{"formula": "Fe14CoPt", "sg": "I4/mmm", "xc": "EAM (force field)", "remark": "without LO-TO splitting", "highest zone-center phonon frequency [cm⁻¹]": 321}
{"formula": "Pb7Se6Te", "sg": "C2/m", "xc": "r²SCAN", "formation energy [eV per atom]": -0.65}
{"formula": "BaZnSi (barium zinc silicide)", "sg": "P63/mmc", "case": "(10-10) biaxial strain, ε = +1.2%", "xc": "MACE-MPA-0 (machine-learned potential)", "energy relative to the unstrained cell [meV/atom]": 2.156, "mean in-plane stress, positive in tension [GPa]": 1.032}
{"formula": "1T-HfSe2", "sg": "P-3m1", "case": "+3% strain applied along the [1-100] axis", "xc": "r²SCAN+rVV10", "hole mass (harmonic mean over directions) [m_e]": 0.550, "energy relative to the unstrained cell [meV/atom]": 8.053, "uniaxial stress, positive in tension [GPa]": 3.434}
{"formula": "magnesiochromite (MgCr2O4)", "xc": "PET-OMat-S (machine-learned potential)", "remark": "not the ground state", "bulk modulus [GPa]": 167, "measured": "bulk modulus 182.5 GPa (normal spinel, literature compression study)"}
{"formula": "Fe4TiSi3 (iron titanium silicide)", "sg": "P4/mmm", "case": "(001) biaxial strain, ε = +1%", "xc": "TPSS", "calculated band gap [eV]": 0.00}
{"formula": "LaGa2Si2 (lanthanum gallium silicide)", "sg": "P-3m1", "xc": "BEEF-vdW", "density of states within about 0.2 eV of the Fermi level [states/eV per atom]": 0.402}
{"formula": "alpha-Ta2C", "sg": "P-3m1", "case": "(11-20) plane strained biaxially by +3%, remaining dimensions unchanged", "xc": "r²SCAN", "mean distance to the nearest neighbour [Å]": 2.213, "shortest distance from Ta to its first shell of neighbours [Å]": 2.213, "longest distance from Ta to its first shell of neighbours [Å]": 2.249}